Simulation summary

compound	symmetry	system	functional	remark	result	experimental value
MnNiB2P2	P1	on the lattice of MnIrB2P2	DFT-PBE	-	DOS within ~0.2 eV of E$_{F}$ 0.346 states/eV per atom; spin polarisation near the Fermi level -42.46 %; max. atomic spin moment m$_{s}$ 3.035 Bohr magnetons	-
VSnS4	Cmmm	-	AM05	-	DOS within ~0.2 eV of E$_{F}$ 0.463 states/eV per atom; spin polarisation near the Fermi level 60.76 %; max. atomic spin moment m$_{s}$ 1.171 Bohr magnetons	-
Ga$_{2}$NSb	R3m, No. 160	-	DFT-PBE	-	DOS within ~0.2 eV of E$_{F}$ 0.320 states/eV per atom; avg. Fermi velocity v$_{F}$ 5.223 10⁵ m/s	-
cobalt cadmium hydride CoCdH$_{3}$	Cmcm, No. 63	pressurized to 4 GPa	rVV10	-	DOS within ~0.2 eV of E$_{F}$ 0.155 states/eV per atom	-
tantalum platinum sulfide TaPtS$_{4}$	-	2D slab, +1.5% in-plane biaxial strain	RPBE+SOC	-	DOS within ~0.2 eV of E$_{F}$ 0.569 states/eV per atom	-
hafnium tantalum nitride HfTaN$_{2}$	P$\bar{6}$m2, No. 187	pressurized to 2 GPa	rSCAN	-	DOS within ~0.2 eV of E$_{F}$ 0.313 states/eV per atom; avg. Fermi velocity v$_{F}$ 5.017 10⁵ m/s	-
L12 Fe3Pt	Pm-3m	at 12 GPa	DFT-PBE	-	DOS within ~0.2 eV of E$_{F}$ 1.103 states/eV per atom; spin polarisation near the Fermi level -40.57 %; max. atomic spin moment m$_{s}$ 2.604 Bohr magnetons	Fe3Pt (Pm-3m) at ambient pressure: ordered moment 2.7 μB (for Fe)
InGaNAs	P3m1, No. 156	-	DFT-r2SCAN	-	DOS within ~0.2 eV of E$_{F}$ 0.086 states/eV per atom	-
WAs2	I4/mmm	-	rev-vdW-DF2	-	DOS within ~0.2 eV of E$_{F}$ 0.750 states/eV per atom; avg. Fermi velocity v$_{F}$ 4.849 10⁵ m/s	-
manganese cobalt tin antimonide Mn$_{2}$Co$_{4}$SnSb	R$\bar{3}$m, No. 166	-	LDA (VWN)	doubtful	DOS within ~0.2 eV of E$_{F}$ 0.494 states/eV per atom; spin polarisation near the Fermi level 0.66 %	-
chromium silicide CrSi$_{2}$	Fm$\bar{3}$m, No. 225	-	DFT-PBE	-	DOS within ~0.2 eV of E$_{F}$ 0.536 states/eV per atom; avg. Fermi velocity v$_{F}$ 5.737 10⁵ m/s; spin polarisation near the Fermi level 0.03 %; max. atomic spin moment m$_{s}$ 2.963 Bohr magnetons; E − E(P6222) 484.6 meV/atom	-
Co-Fe compound CoFe	Cmmm, No. 65	pressurized to 6 GPa	DFT-PBEsol	-	DOS within ~0.2 eV of E$_{F}$ 0.920 states/eV per atom; avg. Fermi velocity v$_{F}$ 3.580 10⁵ m/s; spin polarisation near the Fermi level -57.70 %; max. atomic spin moment m$_{s}$ 2.503 Bohr magnetons	CoFe (Pm-3m) at ambient pressure: ordered moment 2.8 μB (for Fe, ordered alloy, approximate, neutron diffraction and magnetization)
niobium tin molybdenum sulfide Nb$_{2}$SnMoS$_{8}$	-	2D slab, uniaxially strained by +1.6% along a shortest lattice vector	DFT-PBEsol	-	DOS within ~0.2 eV of E$_{F}$ 0.429 states/eV per atom; E(ε) − E(0) 1.822 meV/atom; uniaxial stress (tension positive) 0.992 N/m	-
CSi$_{3}$	P3m1, No. 156	-1.2% [0001] uniaxial strain	DFT-PBE	-	DOS within ~0.2 eV of E$_{F}$ 0.200 states/eV per atom; avg. Fermi velocity v$_{F}$ 4.597 10⁵ m/s; uniaxial stress (tension positive) -3.270 GPa	-
Cu$_{2}$NF	P$\bar{4}$m2, No. 115	+3.6% [110] uniaxial strain	DFT-PBE	-	DOS within ~0.2 eV of E$_{F}$ 0.341 states/eV per atom; avg. Fermi velocity v$_{F}$ 3.390 10⁵ m/s; E(ε) − E(0) 1.430 meV/atom; uniaxial stress (tension positive) 1.149 GPa	-
InGa2NAs2	P3m1	-	DFT-PBEsol	-	DOS within ~0.2 eV of E$_{F}$ 0.133 states/eV per atom	-
HfSi$_{3}$C$_{2}$Ge$_{2}$	Pm, No. 6	-	DFT-PBE	-	DOS within ~0.2 eV of E$_{F}$ 0.275 states/eV per atom	-
Cu2OSe	P-6m2	-	PBE+U	-	DOS within ~0.2 eV of E$_{F}$ 0.693 states/eV per atom; avg. Fermi velocity v$_{F}$ 2.850 10⁵ m/s	-
Li2MnCoP2	P-4m2	-0.5% biaxial strain in the (001) plane	PBE+rVV10L	-	DOS within ~0.2 eV of E$_{F}$ 0.561 states/eV per atom; E(ε) − E(0) 0.421 meV/atom; mean biaxial stress (tension positive) -0.978 GPa	-
B31 NiSi	-	+1% [001] uniaxial strain	DFT-PBEsol	-	DOS within ~0.2 eV of E$_{F}$ 0.301 states/eV per atom	-
Ru-Co-Ni compound Ru$_{3}$Co$_{2}$Ni	P$\bar{3}$m1, No. 164	at the lattice parameters of Fe$_{3}$Co$_{2}$Ni	optB86b-vdW	-	DOS within ~0.2 eV of E$_{F}$ 1.351 states/eV per atom; spin polarisation near the Fermi level -29.50 %; max. atomic spin moment m$_{s}$ 0.998 Bohr magnetons	-
Ir$_{4}$GeSi$_{3}$	Pm, No. 6	-	DFT-PBE	-	DOS within ~0.2 eV of E$_{F}$ 0.449 states/eV per atom	-
SnSSe	R3m, No. 160	at the lattice parameters of WSSe	PBE+D3(BJ)	-	DOS within ~0.2 eV of E$_{F}$ 0.571 states/eV per atom; avg. Fermi velocity v$_{F}$ 7.332 10⁵ m/s	-
TaTiS$_{2}$Te$_{2}$	P$\bar{6}$m2, No. 187	-	r2SCAN+D3(BJ)	-	DOS within ~0.2 eV of E$_{F}$ 0.686 states/eV per atom	-